DFT results

HSE06 gives Ag10GaAl5F28 [P4/m] a calculated bandgap energy of 3.80 eV.
HSE06 gives NbSeF9 [R3] a calculated bandgap energy of 7.05 eV.
r²SCAN predicts that CeZnZr3N6 [Cmc2_1] has a calculated bandgap energy of 0.93 eV.
HSE06 gives Au2SiO3 [C2/c] a calculated bandgap energy of 2.54 eV.
DD-r2SCANH with spin-orbit coupling gives MgCd3Sb8Si2Br16 [P3m1] a calculated bandgap energy of 1.67 eV.
r2SCAN+U gives Fe2AlV3O12 [Cmcm] a calculated bandgap energy of 2.54 eV.
r²SCAN predicts that KSbTe2 [R-3m] has a calculated bandgap energy of 0.97 eV.
HSE06 gives BeSc2S4 [Pnma] a calculated bandgap energy of 2.80 eV.
HSE06 predicts that Gd2MgHfO6 [P21/c] has a calculated bandgap energy of 6.34 eV.
r2SCANh predicts that Cu15Zn8InSi8Te16S16 [P1] has a calculated bandgap energy of 1.26 eV.
HSE06 gives TiSiO4 [Cmcm] a calculated bandgap energy of 3.44 eV.
HSE06 predicts that ordered Ga0.375Al0.625Sb [P-4] has a calculated bandgap energy of 1.43 eV.
r²SCAN gives Ta12InGa3C8Sb [P3m1] a calculated bandgap energy of 0.00 eV.
r²SCAN predicts that Fe2MnSi [P42/mmc] has a calculated bandgap energy of 0.00 eV.
HSE06 predicts that Nd2Ti2O7 [Fd-3m] (remark: 4f levels left out) has a calculated bandgap energy of 4.47 eV.
r²SCAN gives NaNb4C2N3 [R-3m] a calculated bandgap energy of 0.00 eV.
G0W0 with spin-orbit coupling predicts that Y2Sc2O4(OH)2Se [R-3m] has a calculated bandgap energy of 3.12 eV.
Experiment gives GaAl2N3 (alloy, P63mc) a band gap of 4.87 eV (film, optical transmittance and reflectance). r²SCAN gives GaAl2N3 [P3m1] a calculated bandgap energy of 3.46 eV.
r²SCAN predicts that MgCrO4 [Pnma] has a calculated bandgap energy of 2.82 eV.
HSE06 gives Bi12PdTa3O27F [P1] a calculated bandgap energy of 2.25 eV.
G0W0 with spin-orbit coupling predicts that corundum-type Mg4Ta2O9 [P-3c1] has a calculated bandgap energy of 6.88 eV.
HSE06 predicts that GeF4 [Cmce] has a calculated bandgap energy of 7.06 eV.
HSE06 predicts that Na3SbO4 [P2/c] has a calculated bandgap energy of 4.15 eV.
In experiments on Cu2GaAlTe4 (alloy, I-42d), the band gap is 1.65 eV (film, optical absorption). DD-RSH-CAM with spin-orbit coupling gives Cu2GaAlTe4 [I-4] a calculated bandgap energy of 1.66 eV.